tetragonal Ba2TiNbO6 in No. 123 / MACE-MPA-0 (machine-learned potential) / polycrystalline shear modulus in the Voigt-Reuss-Hill approximation: 87.57 GPa / E_VRH: 221.8 GPa / c11: 285.7 GPa / c12: 96.85 GPa / c13: 98.73 GPa / c33: 263.4 GPa
wurtzite ZnSe / PET-OMat-S (machine-learned potential) / polycrystalline shear modulus in the Voigt-Reuss-Hill approximation: 26.75 GPa / E_VRH: 69.18 GPa / c11: 93.89 GPa / c12: 42.40 GPa / c13: 30.16 GPa / c33: 108.9 GPa; vs observed: ZnSe (F-43m): shear modulus 28.9 GPa (polycrystal, ultrasonic pulse-echo overlap), Young's modulus 67.2 GPa (polycrystal, 298 K, chemical vapour deposited)
BeCd2S2Se in P3m1 / PBE / polycrystalline shear modulus in the Voigt-Reuss-Hill approximation: 13.05 GPa / E_VRH: 36.28 GPa / c11: 63.09 GPa / c12: 48.42 GPa / c13: 40.47 GPa
cubic RbF in No. 225 / LDA / polycrystalline shear modulus in the Voigt-Reuss-Hill approximation: 16.57 GPa / E_VRH: 43.47 GPa / c11: 82.86 GPa / c12: 16.26 GPa / c44: 9.97 GPa / isotropic Poisson ratio (VRH): 0.312; vs observed: shear modulus 12.7 GPa, Young's modulus 33.35 GPa (NaCl structure, polycrystal, 298 K, Voigt-Reuss-Hill average of single-crystal constants, from single-crystal elastic constants), C11 57 GPa (rock salt, single crystal), C12 12.55 GPa (NaCl structure, single crystal, adiabatic, extrapolated to 0 K), C44 9.52 GPa (NaCl structure, single crystal, adiabatic, extrapolated to 0 K), Poisson's ratio 0.276 (298.15 K)
trigonal ordered In0.25Ga0.75N in No. 156 / GFN1-xTB (tight binding) / polycrystalline shear modulus in the Voigt-Reuss-Hill approximation: 44.59 GPa / E_VRH: 115.3 GPa / c11: 154.1 GPa / c12: 62.09 GPa / c13: 53.39 GPa / c33: 190.1 GPa
W3Nb2 in C2/m / PET-MAD-S 1.6 (machine-learned potential) / polycrystalline shear modulus in the Voigt-Reuss-Hill approximation: 81.73 GPa / E_VRH: 213.4 GPa
HfTiW2Si4 in Pmm2 / SevenNet-0 (machine-learned potential) / polycrystalline shear modulus in the Voigt-Reuss-Hill approximation: 47.54 GPa / E_VRH: 131.9 GPa / isotropic Poisson ratio (VRH): 0.388 / longitudinal sound speed in the polycrystalline material: 5.249 km s⁻¹ / vt (polycrystal): 2.249 km s⁻¹ / elastic Debye temperature θD: 302.8 K
tetragonal SrCaSn2O6 in No. 123 / rigid-ion Morse (force field) / polycrystalline shear modulus in the Voigt-Reuss-Hill approximation: 92.54 GPa / E_VRH: 232.0 GPa / c11: 299.9 GPa / c12: 86.68 GPa / c13: 84.96 GPa / c33: 300.6 GPa
monoclinic WGeSi2O8 in No. 6 / PET-OMAD-S (machine-learned potential) / polycrystalline shear modulus in the Voigt-Reuss-Hill approximation: 158.2 GPa / E_VRH: 395.0 GPa
monoclinic MgTiO3 in No. 12 / rigid-ion Morse (force field) (remark: doubtful: it relaxed to a cell whose proportions differ from the given one's by over 8%) / polycrystalline shear modulus in the Voigt-Reuss-Hill approximation: 54.80 GPa / E_VRH: 138.7 GPa / isotropic Poisson ratio (VRH): 0.266 / longitudinal sound speed in the polycrystalline material: 7.048 km s⁻¹ / vt (polycrystal): 3.983 km s⁻¹ / elastic Debye temperature θD: 583.4 K; vs observed: MgTiO3 (R-3): Debye temperature 687 K (from elastic constants, from the density and sound velocities measured by Liebermann); MgTiO3 (ilmenite structure, R-3): longitudinal speed of sound 8.38 km/s (polycrystal), transverse speed of sound 4.49 km/s (polycrystal)
tetragonal Mn2FePt in No. 123 / SevenNet-0 (machine-learned potential) / polycrystalline shear modulus in the Voigt-Reuss-Hill approximation: 52.43 GPa / E_VRH: 134.1 GPa / c11: 105.7 GPa / c12: 76.98 GPa / c13: 109.1 GPa / c33: 224.1 GPa
wurtzite AlSb in P63mc / PBE / polycrystalline shear modulus in the Voigt-Reuss-Hill approximation: 28.17 GPa / E_VRH: 71.03 GPa / total energy per atom referenced to the zinc-blende (B3) structure: 7.93 meV per atom; vs observed: AlSb (F-43m): shear modulus 31.9 GPa, Young's modulus 83 GPa (polycrystal, 298 K)
hexagonal Na3Sb in No. 194, lattice parameters set to Na3As values / PBEsol / polycrystalline shear modulus in the Voigt-Reuss-Hill approximation: 18.23 GPa / E_VRH: 47.11 GPa / c11: 74.52 GPa / c12: 30.71 GPa / c13: 13.27 GPa
NbN in Fm-3m / MACE-MPA-0 (machine-learned potential) / polycrystalline shear modulus in the Voigt-Reuss-Hill approximation: 63.74 GPa / E_VRH: 179.8 GPa / c11: 635.2 GPa / c12: 184.8 GPa / c44: 17.10 GPa / isotropic Poisson ratio (VRH): 0.410; vs observed: shear modulus 165 GPa (Voigt average of elastic constants measured by neutron scattering), Young's modulus 360 GPa (cubic, 298 K), C11 608 GPa (295 K, neutron scattering), C12 134 GPa (295 K, neutron scattering), C44 117 GPa (295 K, neutron scattering), Poisson's ratio 0.26 (sound velocity)
SnTiO2S2 in Cmmm / MACE-MPA-0 (machine-learned potential) / polycrystalline shear modulus in the Voigt-Reuss-Hill approximation: 46.99 GPa / E_VRH: 118.9 GPa
YSc2N3 in P-3m1 / PBE (remark: doubtful) / polycrystalline shear modulus in the Voigt-Reuss-Hill approximation: 134.3 GPa / E_VRH: 322.8 GPa / c11: 361.2 GPa / c12: 93.44 GPa / c13: 85.10 GPa / c33: 375.5 GPa